SnNi3 (Fm-3m), at 8 GPa
functional: DFT (PBEsol)
V/N: 12.0 Å³/atom
lab value: SnNi3 (Fm-3m) at ambient pressure: volume 13.37 Å³/atom (diffraction)

dizinc titanate (P4_322)
functional: HSE06 hybrid DFT
calculated direct band gap: 4.121 eV
lab value: Zn2TiO4 (cubic inverse spinel, Fd-3m): optical gap 3.44 eV (direct Tauc plot, phase assigned within multiphase powder, diffuse reflectance Tauc plot)

Al2Ti (I4_1/amd), +0.75% biaxial strain in the (001) plane
functional: PET-OMAD-S (machine-learned potential)
E(ε) − E(0): 1.089 meV/atom
half-trace of the in-plane stress tensor (compression negative): 1.500 GPa

Mn2MgSeTe2 (Immm)
functional: SevenNet-0 (machine-learned potential)
remark: not the ground state
V/N: 23.7 Å³/atom

SnTaTi2 (P4_2/mmc), -2% biaxial strain in the (001) plane
functional: HSE06 hybrid DFT
calculated E_gap: 0.00 eV

Mg2Pb2SSe3 (P3m1)
functional: MACE-MPA-0 (machine-learned potential)
E_f: -0.83 eV per atom

Zr3PbC (Cmcm)
functional: MGGAC
density of states within about 0.2 eV of the Fermi energy: 0.462 states/eV per atom

Ga6Co5 (Immm), -1% uniaxial strain along [100]
functional: PET-OMat-S (machine-learned potential)
E(ε) − E(0): 0.791 meV/atom
uniaxial stress σ (positive in tension): -1.992 GPa

InPdCoHf (P-43m)
functional: BEEF-vdW
remark: doubtful
density of states within about 0.4 eV of the Fermi energy: 0.620 states/eV per atom
largest atomic spin magnetic moment: 1.036 μ_B

La3AsOS2 (C2/m)
functional: MACE-MPA-0+D3(BJ) (machine-learned potential)
lowest zone-centre optic mode frequency (negative when imaginary): 58.19 cm⁻¹

TaNTe (P4/nmm), on the lattice of UNTe
functional: rVV10
⟨d_NN⟩: 2.539 Å
average distance from the Ta site to its 4 nearest neighbors: 2.152 Å

BS (P-3m1)
functional: revPBE0
calculated direct band gap: 5.215 eV

NaHgF3 (R3c)
functional: HSE06 hybrid DFT
calculated direct band gap: 3.310 eV

PtZr2SiGe (I4/m)
functional: PET-OMat-S (machine-learned potential)
remark: without LO-TO splitting
highest Γ-point phonon frequency: 384 cm⁻¹

VSn2 (Fddd)
functional: DFT (PBEsol)
density of states within about 0.4 eV of the Fermi energy: 0.692 states/eV per atom
energy per atom referenced to the P6422 structure: -194.4 meV/atom

C6H22Cl4N2Sn (P-1)
functional: PBEsol+D3(BJ)
remark: doubtful: it includes the strain energy of another functional's geometry
E_f: -0.41 eV per atom